Calculated properties

When CuLaOS (space group P4/nmm) is calculated with r2SCAN meta-GGA, the theoretical widest gap near the Fermi level is 1.964 eV and the theoretical gap between filled and empty levels is 1.964 eV. Measurements on it find a band gap of 3.1 eV (ZrCuSiAs type, direct).
We ran PBE+D3(BJ) on a neutral Ga interstitial in Ga2AlP2As (space group P3m1) (24-atom cell) and found that its theoretical widest gap near the Fermi level is 0.524 eV and its theoretical gap between filled and empty levels is 0.000 eV.
When a neutral missing oxygen atom (VO) in BiBa2SbO4Cl2 (space group Amm2) (30-atom supercell) is calculated with HSE06 hybrid DFT, the theoretical widest gap near the Fermi level is 2.402 eV and the theoretical gap between filled and empty levels is 2.402 eV.
When sulfur-site arsenic (AsS) (site 4 of 4) in MoSSe (space group Cm) (site fraction 1/8) is calculated with rev-vdW-DF2, the theoretical widest gap near the Fermi level is 0.436 eV and the theoretical gap between filled and empty levels is 0.000 eV. In experiments on MoSSe (P3m1), the optical gap is 1.68 eV (film, 1 layer, photoluminescence).